DFT results

V<sub>15</sub>Fe in Cmmm
functional: PBEsol
volume per atom: 12.7 A^3/atom

Hf2PtSi2 in C2/m
functional: r²SCAN+rVV10
mean density of states in a window of roughly ±0.2 eV centred on E<sub>F</sub>: 0.412 states/eV per atom

C15 EuRh<sub>2</sub>, biaxially strained by -2.4% in the (001) plane
functional: r2SCAN
volume per atom: 17.9 A^3/atom
experimental value: unstrained EuRh2 (Fd-3m): volume = 17.73 Å³/atom (diffraction)

ordered Ga<sub>0.4</sub>Sc<sub>0.6</sub>N in C2/m
functional: r2SCAN
volume per atom: 10.7 A^3/atom

Ag2Mo2O7 in P-1, +2% biaxial strain in the (100) plane, other dimensions held
functional: PBEsol
computed E<sub>g</sub> (direct): 1.441 eV
experimental value: unstrained Ag2Mo2O7 (P-1): smallest direct gap = 2.71 eV (diffuse reflectance)

Co<sub>2</sub>Pt<sub>4</sub>AuCu in P4mm
functional: PBEsol
length of lattice vector a: 2.717 Å
c-axis lattice parameter: 14.96 Å
ρ: 17.42 g/cm^3
average nearest-neighbor distance ⟨d<sub>NN</sub>⟩: 2.614 Å
minimum first-shell coordination distance d<sub>min</sub> of Au: 2.717 Å
distance from gold to the furthest atom in its first coordination sphere: 2.895 Å

ordered PbS<sub>0.75</sub>Te<sub>0.25</sub> in Cmmm
functional: r2SCAN
ΔH<sub>f</sub>: -0.60 eV/atom

Nb<sub>6</sub>AlSnC<sub>2</sub> in Fm-3m
functional: PBEsol
min. optical phonon freq. at Γ (imag. as negative): -82.00 cm^-1

tetragonal LaOF
functional: PBEsol
ρ: 6.123 g/cm^3
average nearest-neighbor distance ⟨d<sub>NN</sub>⟩: 2.451 Å
length of lattice vector a: 4.040 Å
c-axis lattice parameter: 5.778 Å
average distance from the La site to its 8 nearest neighbors: 2.489 Å
experimental value: a = 4.091, c = 5.852 Å (γ, PbFCl type); LaOF (phase not stated): density = 6.02 g/cm³

CuAg<sub>4</sub>Zn<sub>4</sub> in I4/mmm, using the AuAg<sub>4</sub>Zn<sub>4</sub> cell parameters
functional: r2SCAN
compression modulus: 79 GPa

La<sub>2</sub>Pt<sub>2</sub>CuAuZn<sub>4</sub> in P-4m2, +2.25% uniaxial deformation along [110]
functional: WC
mean density of states in a window of roughly ±0.2 eV centred on E<sub>F</sub>: 0.560 states/eV per atom

Cu<sub>3</sub>Pd<sub>3</sub>C<sub>2</sub> in R32
functional: PET-OMat-S (machine-learned potential)
compression modulus: 104 GPa

USbTe in I4/mmm
functional: PBEsol+SOC
mean density of states in a window of roughly ±0.2 eV centred on E<sub>F</sub>: 1.768 states/eV per atom
maximum spin magnetic moment on a single atom: 1.897 μ_B
magnitude of the largest atomic orbital magnetic moment: 2.931 μ_B
experimental value: USbTe (tetragonal P4/nmm): ordered moment = 1.93 μB (single crystal, for U, magnetization)

MnCoAl in I4mm, on the lattice of MnCoGa
functional: PBEsol
mean density of states in a window of roughly ±0.2 eV centred on E<sub>F</sub>: 0.962 states/eV per atom
average v<sub>F</sub>: 2.121 10⁵ m/s
DOS spin polarization near E<sub>F</sub>: -43.54 %
maximum spin magnetic moment on a single atom: 2.579 μ_B
magnetocrystalline anisotropy energy E<sub>MCA</sub> (positive favors an easy axis): 0.111 meV atom⁻¹
magnetocrystalline anisotropy constant K (K > 0 for an easy axis): 1.471 MJ/m³

ScNi<sub>2</sub>TaO<sub>6</sub> in R3
functional: MGGAC
remark: doubtful
directionally averaged hole effective mass (harmonic mean): 3.477 m₀

Ag<sub>2</sub>SiO<sub>3</sub> in P2<sub>1</sub>2<sub>1</sub>2<sub>1</sub>, +1.6% uniaxial deformation along [010]
functional: PBEsol
volume per atom: 13.2 A^3/atom
experimental value: unstrained Ag2SiO3 (P212121): volume = 13.35 Å³/atom (diffraction)

SrC<sub>2</sub> in C2/m
functional: PBEsol
electron band mass: 0.53 m₀

BaBi in P6<sub>3</sub>/mmc
functional: SCAN
remark: doubtful: it includes the strain energy of another functional's geometry
ΔH<sub>f</sub>: -1.01 eV/atom

Chevrel-phase Mo<sub>3</sub>Te<sub>4</sub>, -1% uniaxial deformation along [0001]
functional: r2SCAN
length of lattice vector a: 10.41 Å
c-axis lattice parameter: 11.79 Å
ρ: 7.180 g/cm^3
average nearest-neighbor distance ⟨d<sub>NN</sub>⟩: 2.714 Å
minimum first-shell coordination distance d<sub>min</sub> of Te: 2.743 Å
distance from tellurium to the furthest atom in its first coordination sphere: 2.891 Å
experimental value: unstrained Mo3Te4 (trigonal Chevrel phase, R-3): a = 10.179, c = 11.674 Å (hexagonal setting, diffraction)

AgCuCdSiS<sub>4</sub> in I-4
functional: GW (G0W0 from HSE06)
computed E<sub>gap</sub>: 2.12 eV

monoclinic benzene (C<sub>6</sub>H<sub>6</sub>) in P2<sub>1</sub>/c
functional: HSE06+D3
remark: doubtful
directionally averaged hole effective mass (harmonic mean): 2.587 m₀

Sc<sub>4</sub>FeAl<sub>3</sub> in P4/mmm, +2.4% biaxial strain parallel to (001), zero out-of-plane strain
functional: r2SCAN
remark: doubtful
strain energy: 12.74 meV atom⁻¹

Sr4Au3Sb in I4/mmm, +2% biaxial strain in the (001) plane
functional: PBEsol
mean density of states in a window of roughly ±0.2 eV centred on E<sub>F</sub>: 0.555 states/eV per atom
strain energy: 5.162 meV atom⁻¹
average in-plane stress (tensile positive): 1.416 GPa

GeSe<sub>2</sub> in I-42d
functional: HSE06
volume per atom: 28.7 A^3/atom